Simulation summary

1. h-BN: GW (G₀W₀@PBE) calculated lowest direct bandgap 5.110 eV [measured: BN (hexagonal (h-BN), P63/mmc): smallest direct gap = 6.4 eV (film, 300 K, photocurrent spectroscopy)]
2. wurtzite ZnO: PBE cell volume per atom 12.5 A^3/atom [measured: volume = 11.90 Å³/atom (293 K, diffraction)]
3. MnZrO2Br2 (space group Pmm2): LDA+U maximum atom-resolved spin moment 4.184 μ_B
4. LaTaO4 (space group Pmn21): PBEsol me* 0.78 m0